Calculated properties

crystal	space group	case	observed	theory	remark	computed bandgap [eV]
CaLi2InS4	I-42m	-	-	PBEsol+SOC	-	0.0
SnZnAg2S3Te	Cm	-	-	HSE06 hybrid DFT	-	0.9
lithium lead nitride (LiPbN)	P6_3mc	-	-	mBEEF	-	1.3
cubic TaBiBa2O6	-	-	TaBiBa2O6 (R-3): band gap = 3.2 eV (film, 40 nm, optical absorption)	evGW@r2SCAN	-	4.4
NbHf3CN2	I4mm	-	-	HSE06 hybrid DFT	-	0.0
AgCd	P4/mmm	-	AgCd (Pm-3m): band gap = 0 eV (metallic, no gap)	HSE06 hybrid DFT	-	0.0
Ta-Nb-Mo-W compound Ta4Nb2MoW5	I4mm	-	-	DFT (PBEsol)	-	0.0
rubidium aluminum silicide (RbAlSi)	P6_3/mmc	fixed KAlSi cell	-	HSE06 hybrid DFT	-	0.8
gallium silicide (Ga2Si)	C2/m	fixed Ga2Al cell	-	LDA (VWN)	-	0.0
beryllium mercury selenide (BeHg4Se5)	I-4	+1% biaxial strain parallel to (001)	-	PBE0	-	1.1
Ga5AlPBi5	P3m1	-	-	HSE06 hybrid DFT	-	0.0
Li3NaB2F10	C2/m	+0.5% biaxial strain parallel to (001)	-	BEEF-vdW	-	7.3
cesium rubidium iridium sulfide (CsRb2Ir3S6)	Cm	-	-	r2SCAN meta-GGA	-	1.5
Ta-Mo compound TaMo6	R-3m	+2% biaxial strain parallel to (0001)	-	HSE06 hybrid DFT	-	0.0
Cr3S2	I4/mmm	-	-	r2SCAN+D3(BJ)	-	0.0
Si5GeSn4	R3m	at 2 gigapascals	-	HSE06 hybrid DFT	doubtful	0.3
Zr-Zn-Ag compound ZrZnAg2	I-4m2	-	-	DFT (PBEsol)	-	0.0
rubidium cadmium phosphide (Rb4CdP2)	R-3m	-	-	DSH	-	1.8
Ga2In2S5Se	C2	-	-	SCAN0	-	1.9
KTaO3	Pm-3m	-1.5% biaxial strain in the (110) plane	KTaO3 (Pm-3m): band gap = 3.5 eV (n-type)	DD-r2SCANH	-	4.0
cotunnite-type PbBr2	Pnma	-	band gap = 4.1 eV (8 K, two-photon excitation spectroscopy)	DD-RSH-CAM	-	4.5
Mg-Hf-Ag compound MgHfAg4	Cmmm	at 6 gigapascals	-	HSE06 hybrid DFT	-	0.0
cesium magnesium cadmium phosphide (CsMg2Cd2P3)	R-3m	-	-	HSE06 hybrid DFT	-	1.4
ZnTi2N MAX phase	-	uniaxial [1-100] strain of +2.4%	-	DFT-LDA	-	0.0
Zn2CdHgS3Se	Pm	+2.4% biaxial strain in the (001) plane, other dimensions held	-	GW (G₀W₀@HSE06)	-	1.7
strontium cadmium tin silicide (SrCd2SnSi)	I4mm	-	-	BLYP	-	0.0
GaIn3Se3S	Cm	-	-	HSE06+D3(BJ)	-	1.4
cadmium mercury zinc selenide (CdHg3ZnSe5)	Imm2	at 2 gigapascals	-	SOGGA11	-	0.7
indium gallium selenide (In3GaSe4)	R3m	-	-	GW (G₀W₀@r2SCAN)	-	1.3
ruthenium nickel germanide (RuNi3Ge2)	P4mm	-	-	HISS	-	0.0
LiNa2OCl	P4/mmm	-	-	HSE06 hybrid DFT	-	4.6
Lu-Ag-Al compound Lu3Ag2Al	P-3m1	fixed Y3Ag2Al cell	-	HSE06 hybrid DFT	-	0.0